MgTi2Au3 intermetallic [No. 123] by HISS -> density of states within about 0.2 eV of the Fermi energy 0.422 states/eV per atom, electron spin polarization in an energy window around EF 1.75 %, largest local magnetic moment (spin contribution) 0.963 μ_B
CaPtSn intermetallic [No. 129] by DFT-PBEsol -> V/N 23.8 A^3/atom
ZrFeRhGa intermetallic [No. 216], at 3 GPa by DFT-PBEsol (remark: without LO-TO splitting) -> highest Γ-point phonon frequency 234 cm^-1
Rh3Cu6InSn2 [C2/m] by DFT-r2SCAN -> V/N 14.2 A^3/atom
elpasolite Cs2KCuF6, -0.8% biaxial strain in the (111) plane by DFT-PBEsol (remark: without LO-TO splitting) -> highest Γ-point phonon frequency 475 cm^-1
MoPt2-type VPt2 [No. 71], +1% biaxial strain in the (001) plane by DFT-PBEsol -> V/N 14.3 A^3/atom [measured: unstrained VPt2 (Immm): volume 14.39 Å³/atom (diffraction)]
MnAl2 intermetallic [No. 123] by DFT (LDA) -> magnetic moment 0.30 μB/atom
wurtzite AlN [No. 186], -2.4% biaxial strain in the (11-20) plane, other dimensions held by DD-r2SCANH -> computed smallest direct gap 6.985 eV [measured: unstrained AlN (wurtzite, P63mc): band gap 6.2 eV (298 K)]
Rh2Ga2Ge [P-3m1], on the lattice of Co2Ga2Ge by DFT-PBEsol (remark: without LO-TO splitting) -> highest Γ-point phonon frequency 329 cm^-1
cesium barium fluoride (CsBaF3) [No. 161] by DFT-r2SCAN -> lowest zone-center optical phonon frequency (negative if imaginary) 50.00 cm^-1, average high-frequency dielectric constant 2.167, directionally averaged long-wavelength refractive index 1.472, refractive index difference ne − no -0.008
PdAlSn [F-43m] by DFT-r2SCAN -> ρ 7.147 g/cm^3, ⟨dNN⟩ 2.669 Å, average distance d_avg from Al to the 4 nearest atoms 2.669 Å, average distance d_avg from Sn to the 4 nearest atoms 2.669 Å
AgAl4 intermetallic [No. 166], on the lattice of CoAl4 by DFT-r2SCAN (remark: without LO-TO splitting) -> highest Γ-point phonon frequency 431 cm^-1
scandium bismuth selenide (Sc3Bi2Se) [No. 71] by DFT-r2SCAN (remark: without LO-TO splitting) -> highest Γ-point phonon frequency 221 cm^-1
cesium cadmium antimonide (CsCdSb) [No. 194] by DFT-PBEsol -> V/N 39.2 A^3/atom
KCu2As2 [I4/mmm] by DFT-HSE06 -> formation enthalpy -0.25 eV atom⁻¹
Zn5S3SeTe [No. 160] by DFT-PBEsol (remark: doubtful: the gap is so narrow that the bands may be inverted) -> effective mass of electrons 0.11 m0
MgLu2GeO6 [No. 146], +1.2% biaxial strain in the (0001) plane by DFT-r2SCAN -> lowest zone-center optical phonon frequency (negative if imaginary) 120.6 cm^-1, average high-frequency dielectric constant 3.871, directionally averaged long-wavelength refractive index 1.967, refractive index difference ne − no -0.050
4Ha-TaSe2, -1% biaxial strain in the (0001) plane by HSE06+D3(BJ) -> density of states within about 0.4 eV of the Fermi energy 0.538 states/eV per atom, E_strain 3.073 meV/atom, average in-plane normal stress (+ tensile, − compressive) -2.482 GPa
Cu2HgGeS2Te2 [No. 5], -2% biaxial strain in the (010) plane by DFT-r2SCAN -> V/N 23.6 A^3/atom
strontium zinc gallium germanide (SrZn2GaGe) [No. 107] by HISS -> computed Eg 0.00 eV
RbYSeTe [No. 160] by DFT-HSE06 -> effective mass of electrons 0.50 m0
DyIrSi3 [I4mm], -2% uniaxial strain along [100] by DFT-PBEsol -> density of states within about 0.2 eV of the Fermi energy 1.596 states/eV per atom, electron spin polarization in an energy window around EF -84.70 %, largest local magnetic moment (spin contribution) 4.661 μ_B, E_strain 3.302 meV/atom, uniaxial stress σ (positive in tension) -3.166 GPa [measured: unstrained DyIrSi3 (I4mm): ordered moment 8.7 μB (for Dy, average moment, incommensurate modulated structure, 161Dy Mossbauer)]
MoMnFeAl [P4mm], +1.2% biaxial strain in the (100) plane by DFT-PBEsol -> density of states within about 0.2 eV of the Fermi energy 0.454 states/eV per atom, ⟨vF⟩ 2.560 10⁵ m/s, E_strain 4.510 meV/atom, average in-plane normal stress (+ tensile, − compressive) 4.883 GPa
MgScAu2 intermetallic [No. 225] by rSCAN -> density of states within about 0.2 eV of the Fermi energy 0.484 states/eV per atom, ⟨vF⟩ 7.709 10⁵ m/s
magnesium gallium oxide (MgGa4O7) [No. 15], at 3 GPa by DFT-r2SCAN -> static dielectric constant 15.7
B2 RuAl [Pm-3m], +0.5% biaxial strain in the (110) plane by PET-MAD-S 1.6 (machine-learned potential) -> E_strain 0.795 meV/atom, average in-plane normal stress (+ tensile, − compressive) 1.892 GPa
Co10SiGe [Imm2] by MACE-MPA-0 (machine-learned potential) -> V/N 11.0 A^3/atom
SrLa2S2H4 [No. 139] by DFT-HSE06 -> V/N 17.5 A^3/atom
rubidium sodium copper oxide (RbNa2CuO2) [No. 107] by TASK -> effective mass of electrons 0.76 m0
potassium niobium ruthenium oxide (K2NbRuO6) [No. 225] by DFT-HSE06 (remark: doubtful: it includes the strain energy of another functional's geometry) -> formation enthalpy -1.76 eV atom⁻¹
TaMn4Os intermetallic [No. 216] by MS0 -> V/N 11.9 A^3/atom
magnesium titanium oxide (MgTi2O4) [No. 227], +2% uniaxial strain along [001], other dimensions held by PET-MAD-S 1.6 (machine-learned potential) (remark: without LO-TO splitting) -> highest Γ-point phonon frequency 599 cm^-1